Calculated properties

r²SCAN gives Ga2AlNAs2 (space group Cm) an average volume per atom of 18.2 A^3/atom.
LAK predicts that chalcopyrite ZnGeAs2 (space group I-42d) has an average volume per atom of 23.8 A^3/atom. As measured, it has a volume of 22.40 Å³/atom (diffraction).
HSE06 predicts that CdZnIn4O8 (space group R3m) (ε_biax = +0.8% in the (0001) plane) has an average volume per atom of 13.3 A^3/atom.
WC predicts that MgYNO (space group P4/mmm) has an average volume per atom of 12.5 A^3/atom.
HISS+SOC gives Be2Si2P3Sb (space group C2) an average volume per atom of 18.1 A^3/atom.
HSE06 predicts that InSb-I (-2% uniaxial deformation along [110]) (remark: doubtful: the k-mesh, or the interpolation on it, may be too coarse) has an average volume per atom of 34.6 A^3/atom. Experiment gives unstrained InSb (F-43m) a volume of 34.12 Å³/atom (diffraction).
r²SCAN predicts that BaCaO4 (space group C2/m) has an average volume per atom of 14.9 A^3/atom.
optB88-vdW predicts that Ti2PdPtGe2 (space group P-4m2) has an average volume per atom of 17.8 A^3/atom.
r2SCAN0+SOC predicts that Hg8S6TeSe (space group Pm) has an average volume per atom of 26.7 A^3/atom.
PBEsol gives Y2VAsO8 (space group I-4m2) an average volume per atom of 13.1 A^3/atom.
HSE06 gives V3IrGeSi3 (space group R3) an average volume per atom of 13.2 A^3/atom.
LDA gives Ga2O3 (space group R-3) an average volume per atom of 9.9 A^3/atom. Measurements on Ga2O3 (C2/m) find a volume of 10.44 Å³/atom (273 K, diffraction).
LDA gives La2Rh (space group R-3m) (remark: doubtful: it relaxed to a cell whose proportions differ from the given one's by over 8%) an average volume per atom of 28.1 A^3/atom.
TM gives B2 PdIn (ε_biax = +1% in the (111) plane) an average volume per atom of 17.4 A^3/atom.
HSE06 gives WAlO4 (space group C2/m) (ε_biax = +1% in the (001) plane) an average volume per atom of 9.9 A^3/atom. In experiments on unstrained WAlO4 (C2/m), the volume is 9.78 Å³/atom (diffraction).
MACE-MPA-0 (machine-learned potential) predicts that MgHgZnTe3 (space group Imm2) has an average volume per atom of 33.8 A^3/atom.
HSE06 predicts that Ba2Bi2O2Te3 (space group C2/m) has an average volume per atom of 30.7 A^3/atom.
r²SCAN gives SbTeSe4 (space group P2/m) an average volume per atom of 27.1 A^3/atom.
PBEsol gives Ba2CdIn2O6 (space group C2/m) an average volume per atom of 17.4 A^3/atom.
TPSS gives Hf2Al (space group P63/mmc) an average volume per atom of 19.5 A^3/atom.
LDA gives NaLi3Se2 (space group P-4m2) an average volume per atom of 19.0 A^3/atom.
PBEsol gives TaRhCo (space group P63/mmc) an average volume per atom of 13.5 A^3/atom.
mBEEF predicts that Ta2V3Ge (space group R-3m) has an average volume per atom of 14.7 A^3/atom.
SevenNet-0 (machine-learned potential) gives Al4BAs5 (space group R3m) an average volume per atom of 21.5 A^3/atom.
SOGGA predicts that PtFe3 (space group R-3m) has an average volume per atom of 12.5 A^3/atom. In the lab, PtFe3 (Pm-3m) shows a volume of 12.97 Å³/atom (diffraction).
PBEsol predicts that Ta2W3Mn (space group R-3m) has an average volume per atom of 16.0 A^3/atom.
LDA predicts that CsRbK2OI2 (space group I4mm) has an average volume per atom of 34.7 A^3/atom.
r²SCAN gives TaTi3C2N2 (space group P4/mmm) an average volume per atom of 10.1 A^3/atom.
HSE06 predicts that antiperovskite Sr3PbO (ε_biax = -1% in the (110) plane) has an average volume per atom of 27.2 A^3/atom. As measured, unstrained Sr3PbO (Pm-3m) has a volume of 27.32 Å³/atom (diffraction).
PET-MAD-S 1.6 (machine-learned potential) predicts that LiNbO3-type ZnTiO3 (+1.6% uniaxial deformation along [1-100]) has an average volume per atom of 10.3 A^3/atom.
HSE06+D3 gives CaSeS (space group Cmcm) an average volume per atom of 25.2 A^3/atom.
HSE06 predicts that AgCuZnSiSe4 (space group I-4) has an average volume per atom of 23.0 A^3/atom.